Calculated properties

Crystal	Space group	System	Method	Remark	Result	expt.
ZrMnIrSn	F-43m	on the lattice of TiMnIrSn	DFT (PBEsol)	-	largest spin moment on one atom 0.000 μB	-
tetragonal MgCrSi4O10	P4/ncc	-	DFT (PBEsol)	-	largest spin moment on one atom 3.147 μB	-
alpha-TiCl3	-	-	DFT-LDA	-	largest spin moment on one atom 0.874 μB	-
rhombohedral MnAgF6	R-3	at the lattice parameters of ReAgF6	hybrid DFT (HSE06)	-	largest spin moment on one atom 2.928 μB	-
Rb2FeF5	P4/mmm	-3% uniaxial strain along [001]	DFT (PBEsol)	doubtful: the result may have an error that comes from the set-up or the analysis	largest spin moment on one atom 3.824 μB	unstrained Rb2FeF5 (Pnma): ordered moment = 3.4 μB (for Fe, extrapolated to low temperature, non-collinear, neutron diffraction)
cubic MgV2S4	Fd-3m	parallel spin configuration	DFT-LDA	-	largest spin moment on one atom 1.643 μB	-
CsOsF6	R-3m	-0.5% uniaxial strain along [1-100]	DFT (r2SCAN)	-	largest spin moment on one atom 2.286 μB; energy relative to the unstrained cell 0.146 meV/atom; uniaxial stress, positive in tension -0.170 GPa	-
KCoAu3C6N6	P312	-	HSEsol	doubtful: the run may have ended in a false, metastable or unconverged electronic or spin state	largest spin moment on one atom 0.951 μB	-
tetragonal Cs2RhF5	P4/mmm	-	DFT (r2SCAN)	-	largest spin moment on one atom 0.000 μB	-
hexagonal W3VSe8	P-6m2	+1.6% isotropic strain within the (10-10) plane	r2SCAN+D3(BJ)	-	largest spin moment on one atom 1.088 μB	-
trigonal BeMn2Se2Te	P3m1	-	PBEsol+SOC	not the ground state	largest spin moment on one atom 4.308 μB; largest orbital moment on one atom, in size 0.013 μB	-
tetragonal Cs2MnF5	P4/mmm	+1.5% biaxial strain in (001), no Poisson relaxation	DFT-LDA	not the ground state	largest spin moment on one atom 3.547 μB; magnetocrystalline anisotropy (positive for an easy axis) 0.169 meV/atom; magnetocrystalline anisotropy per volume (positive for an easy axis) 1.345 MJ/m³; orbital moment of the most magnetic element -0.024 μB; energy relative to the unstrained cell 0.808 meV/atom; mean in-plane stress, positive in tension 0.763 GPa	-
cubic Rb2RuI6	Fm-3m	-	SCAN+rVV10	-	largest spin moment on one atom 1.418 μB	-
monoclinic C16H24I4CuN2	C2	-	N12	-	largest spin moment on one atom 0.282 μB	-
triclinic BiTl2FeO6	P1	parallel spin configuration	AM05	-	largest spin moment on one atom 3.666 μB	-
monoclinic K6Fe2O5	Cm	-	mTASK	-	largest spin moment on one atom 3.618 μB	-
trigonal Cd2Mn2SeTe3	P3m1	at the lattice parameters of Cd2Zn2SeTe3	hybrid DFT (HSE06)	-	largest spin moment on one atom 4.529 μB	-
tetragonal USn3	P4/mmm	+1.5% isotropic strain within the (110) plane	DFT (PBEsol)	doubtful: the result may have an error that comes from the set-up or the analysis	largest spin moment on one atom 1.910 μB	-
KYFeCl6	P312	-	DFT (r2SCAN)	-	largest spin moment on one atom 3.611 μB	-
hexagonal FeGaO3	P63/mmc	parallel spin configuration	DFT (r2SCAN)	-	largest spin moment on one atom 4.170 μB	FeGaO3 (Pna21): ordered moment = 3.9 μB (for Fe, Fe1 site)
tetragonal La3V2O7	I4/mmm	-	DFT (PBEsol)	not the ground state; doubtful: differences from other cells or methods may come from unequal k-meshes, smearings or other settings	largest spin moment on one atom 0.781 μB	-
orthorhombic MnGaNO	Pca21	at the lattice parameters of ZnGaNO	DFT (r2SCAN)	-	largest spin moment on one atom 4.421 μB; median energy of the optical transitions 7.544 eV	-
monoclinic RbCrS2	C2/c	-	hybrid DFT (HSE06)	doubtful: it relaxed to a cell whose proportions differ from the given one's by over 8%	largest spin moment on one atom 2.781 μB	-
LiCrS2	P-3m1	-	PBEsol+SOC	not the ground state	largest spin moment on one atom 2.847 μB; largest orbital moment on one atom, in size 0.019 μB	ordered moment = 2.26 μB (for Cr, powder neutron diffraction)
orthorhombic CaMgMn4O10	Amm2	-	DFT (r2SCAN)	not the ground state	largest spin moment on one atom 2.369 μB	-
orthorhombic CrAsSe	Pca21	↑↓↑↓ spin order	HLE17	-	largest spin moment on one atom 3.459 μB	-
monoclinic LiZnFeO3	C2	-	hybrid DFT (HSE06)	-	largest spin moment on one atom 4.173 μB	-
cubic CrAl	Fd-3m	+1.5% isotropic strain within the (110) plane	DFT-LDA	-	largest spin moment on one atom 0.472 μB; energy relative to the unstrained cell 3.897 meV/atom; mean in-plane stress, positive in tension 3.304 GPa	-
rhombohedral Hf2VS6	R-3	+3% isotropic strain within the (0001) plane	rMGGAC	-	largest spin moment on one atom 1.135 μB	-
tetragonal EuMn4B4	P42/n	-	PBE+U	-	largest spin moment on one atom 6.600 μB	-
NiF2	Pa-3	on the lattice of PdF2	BEEF-vdW	-	largest spin moment on one atom 1.726 μB	unstrained NiF2 (tetragonal, P42/mnm): ordered moment = 2 μB (for Ni, 23 K)
triclinic C10H8Br2F2Sb2Ni	P-1	at the lattice parameters of C10H8Br2F2Sb2Pt	hybrid DFT (HSE06)	-	largest spin moment on one atom 1.385 μB	-